Calculated properties

r²SCAN gives CuFeSeTe (space group Pmm2) a maximum site-projected spin moment of 3.227 Bohr magnetons.

HSE06@PBE gives NaAu₃S₂ (space group Fd3̄m, No. 227) a calculated bandgap energy of 0.89 eV.

GGA-PBEsol gives AgWO3 (space group Pm-3m) a crystal density of 9.547 g/cm3, a mean distance to the closest neighbouring atom of 2.109 Å, a cell parameter a of 3.895 Å and an average nearest-neighbor distance at the 12-coordinate Ag site of 2.754 Å.

LDA predicts that RbCl (rubidium chloride) (space group Fm3̄m, No. 225) (lattice fixed to that of KCl) has an electron effective mass of 0.36 m_0. As measured, unstrained RbCl (rock salt, Fm-3m) has an electron mass of 1.04 m_e (polaron mass).

GGA-PBE predicts that Pb₂AlNbO₆ (space group Pmm2, No. 25) (remark: doubtful: it includes the strain energy of another functional's geometry) has a heat of formation of -2.09 eV atom⁻¹.

LDA gives Cu4O3 (space group I41/amd) (+1.2% biaxial strain in the (001) plane) an electronic DOS in a window of about ±0.4 eV centered on the Fermi energy of 0.469 states/eV per atom, a spin polarization near EF of 2.63 %, a maximum site-projected spin moment of 0.149 Bohr magnetons, an E(ε) − E(0) of 0.597 meV/atom and an average in-plane stress (tensile positive) of 1.376 GPa. As measured, unstrained Cu4O3 (I41/amd) has an ordered moment of 0.46 μB (single crystal, for Cu, single-crystal neutron diffraction).

HSE06 predicts that a freestanding sheet of Si (silicon) has a WF of 4.67 eV.

revPBE gives Rh₃O₄ (space group Fd3̄m, No. 227) (lattice fixed to that of Co₃O₄) a calculated bandgap energy of 0.00 eV.